DFT results

Task: estimate the HSE06 result for Ba2CN2F2 (#164).
Answer: volume per atom 20.2 Å3/atom

Q: What does r2SCAN+rVV10 give for TiMnSe4 (#10)?
A: The volume per atom is 21.6 Å3/atom.

Task: estimate the r2SCAN+rVV10 result for ZnAg2SiSe4 (#7).
Answer: volume per atom 23.8 Å3/atom

Task: estimate the r²SCAN result for Ba3SeO6 (#12).
Answer: volume per atom 15.8 Å3/atom

Q: What does r²SCAN give for Ir6Zr2B (#225)?
A: The volume per atom is 14.6 Å3/atom.

Task: estimate the r²SCAN result for Y16Si12S (#1) (without spin polarization).
Answer: volume per atom 24.2 Å3/atom

Q: What does r²SCAN give for Ni2ScGe (#194)?
A: The volume per atom is 14.1 Å3/atom.

Q: What does r²SCAN give for TaUC2 (#166)?
A: The volume per atom is 12.9 Å3/atom.

Task: estimate the r2SCAN+rVV10 result for AgCs2SbCl6 double perovskite.
Answer: volume per atom 29.9 Å3/atom
Experiment gives it a volume of 30.32 Å³/atom (213 K, diffraction).

Q: What does HSE06 give for ZnMgSe2 (#160)?
A: The volume per atom is 24.8 Å3/atom.

Q: What does HSE06 give for Sn16Ca7BaO40 (#8) (without spin polarization)?
A: The volume per atom is 14.2 Å3/atom.

Task: estimate the r²SCAN result for Ag26LiF27 (#225).
Answer: volume per atom 14.6 Å3/atom